{"compound": "rhombohedral LiCrSe2", "space_group": "R-3m", "system": "(11-20) slab, 11.0 Å slab", "method": "PBEsol+U+SOC", "net magnetic moment [μB/atom]": 0.75}
{"compound": "orthorhombic HfTiSi4", "space_group": "F222", "method": "DFT (r2SCAN)", "density of states within about 0.4 eV of the Fermi level [states/eV per atom]": 0.327}
{"compound": "hexagonal IrAl2", "space_group": "P-62m", "method": "PET-OMAD-S (machine-learned potential)", "bulk modulus [GPa]": 174}
{"compound": "SnGe2", "space_group": "C2/m", "system": "(100) surface, 18.9 Å film, hydrogen-capped", "method": "DFT (PBEsol)", "calculated band gap [eV]": 0.00}
{"compound": "orthorhombic Sb4Se3Te3", "space_group": "Immm", "system": "(001) slab, 10.8 Å slab", "method": "DFT (PBEsol)", "work function [eV]": 4.37}
{"compound": "monoclinic Nb4TeSe3S4", "space_group": "Pm", "method": "SCAN+rVV10", "remark": "doubtful: it includes the strain energy of another functional's geometry", "formation energy [eV/atom]": -1.00}
{"compound": "rhombohedral Pd4SeS7", "space_group": "R3", "method": "MACE-MPA-0 (machine-learned potential)", "bulk modulus [GPa]": 66}
{"compound": "hexagonal MoPt3Ni3", "space_group": "P63/m", "method": "SevenNet-l3i5 (machine-learned potential)", "volume [Å³/atom]": 13.7}
{"compound": "tetragonal VMoO5", "space_group": "P4/n", "experimental value": "ordered moment 0.41 μB (for V, 2 K, neutron powder diffraction)", "method": "r2SCAN-L", "density of states within about 0.4 eV of the Fermi level [states/eV per atom]": 0.142, "spin polarisation near the Fermi level [%]": 33.70, "largest spin moment on one atom [μB]": 0.799}
{"compound": "tetragonal Bi2O2Te", "space_group": "I4/mmm", "system": "Lu_Bi defect, 1/10 substitution", "method": "r2SCAN+D3(BJ)+SOC", "calculated gap between filled and empty levels [eV]": 0.174}
{"compound": "tetragonal YC2", "system": "Hf_Y defect, 1/8 substitution", "method": "DFT (r2SCAN)", "lattice constant a [Å]": 3.632, "lattice constant c [Å]": 6.137, "mean distance from the doped site to its 10 nearest neighbours [Å]": 2.512, "change in volume per atom [%]": -3.118}
{"compound": "monoclinic Ga6PSb4As", "space_group": "C2", "method": "PBE0-1/3", "calculated band gap [eV]": 1.99}
{"compound": "monoclinic YLu3Sc4In2N10", "space_group": "C2", "method": "hybrid DFT (HSE06)", "formation energy [eV/atom]": -1.54}
{"compound": "trigonal Pd2Te3", "space_group": "P-3m1", "system": "Te_i^{0} defect, 30 atoms per supercell", "method": "hybrid DFT (HSE06)", "density of states within about 0.4 eV of the Fermi level [states/eV per atom]": 0.442}
{"compound": "lautite (CuAsS)", "system": "Sn_As defect, 1/16 substitution", "method": "HSE12s", "density of states within about 0.4 eV of the Fermi level [states/eV per atom]": 0.108}
{"compound": "Nb2Rh9Zn", "space_group": "P4/mmm", "system": "Ti substituting for Nb, 25% Ti", "method": "DFT (r2SCAN)", "lattice constant a [Å]": 3.840, "lattice constant c [Å]": 11.50, "mean distance from the doped site to its 12 nearest neighbours [Å]": 2.708, "change in volume per atom [%]": -0.612}
{"compound": "Zr3ScCo8Al4", "space_group": "Pm-3m", "method": "DFT (r2SCAN)", "volume [Å³/atom]": 13.8}
{"compound": "hexagonal Zr5In", "space_group": "P-62m", "system": "Hf_Zr defect (next to 2 In and 10 Zr), 1/30 substitution", "method": "rev-vdW-DF2", "remark": "doubtful: it includes the strain energy of another functional's geometry", "substitution energy [eV]": -0.04}
{"compound": "monoclinic NiCu2Sn4", "space_group": "C2/m", "system": "(010) slab, 6.2 Å slab", "method": "DFT (r2SCAN)", "density of states within about 0.2 eV of the Fermi level [states/eV per atom]": 0.500}
{"compound": "V3S4", "space_group": "P63/m", "system": "B substituting for S (6-fold site), 1 in 16", "method": "r2SCAN+D3(BJ)", "density of states within about 0.4 eV of the Fermi level [states/eV per atom]": 0.524}
{"compound": "cubic Rb2ReCl6", "space_group": "Fm-3m", "method": "hybrid DFT (HSE06)", "remark": "not the ground state", "volume [Å³/atom]": 29.6}
{"compound": "YSc5N6", "space_group": "P2/m", "method": "PET-MAD-S 1.6 (machine-learned potential)", "formation energy [eV/atom]": -2.15}
{"compound": "orthorhombic CaIrGaSn", "space_group": "Cmc21", "system": "(010) slab, 10.5 Å slab", "method": "PET-OMAD-S (machine-learned potential)", "surface energy [J/m2]": 0.66}
{"compound": "monoclinic Cd2Zn3S2Se3", "space_group": "Cm", "method": "Stillinger-Weber (force field)", "volume [Å³/atom]": 23.5}
{"compound": "stannite Cu2CdSiTe4", "space_group": "I-42m", "system": "As_Cd defect, 1/4 substitution", "method": "r2SCAN+D3(BJ)-ATM", "remark": "doubtful", "net spin moment of the cell [μB]": 0.111, "largest spin moment on one atom [μB]": 0.040}
{"compound": "RuSeTe", "space_group": "P21/c", "system": "(010) surface, 12.3 Å film", "method": "HISS+SOC", "remark": "doubtful: it includes the strain energy of another functional's geometry", "surface energy [J/m2]": 1.12}
{"compound": "tetragonal Ba4SbBiO", "space_group": "I4mm", "system": "(100) slab, 5.2 Å slab", "method": "hybrid DFT (HSE06)", "calculated band gap [eV]": 1.06}
{"compound": "rhombohedral InGa3Te2Se2", "space_group": "R3m", "system": "Fe_Ga defect (next to 1 Ga and 3 Se), 1/12 substitution", "method": "r2SCAN+rVV10", "remark": "doubtful: the moment doesn't fit the electron count, so bands are partly filled on this k-mesh", "net spin moment of the cell [μB]": 4.873, "largest spin moment on one atom [μB]": 3.650}
{"compound": "monoclinic Hf2PtSe4S2", "space_group": "Cm", "method": "rev-vdW-DF2", "formation energy [eV/atom]": -1.09}
{"compound": "Ge4SSe2Te", "system": "P substituting for Se (site 1 of 2) in a sheet, 1 in 8", "method": "hybrid DFT (HSE06)", "net spin moment of the cell [μB]": 1, "largest spin moment on one atom [μB]": 0.042}
{"compound": "Ti2InN MAX phase", "system": "Ca_In defect, 1/8 substitution", "method": "AM05", "density of states within about 0.4 eV of the Fermi level [states/eV per atom]": 0.596}
{"compound": "trigonal Ga3AlPAs3", "space_group": "P3m1", "system": "(11-20) slab, 9.9 Å slab", "method": "HISS+SOC", "ionization energy [eV]": 5.87}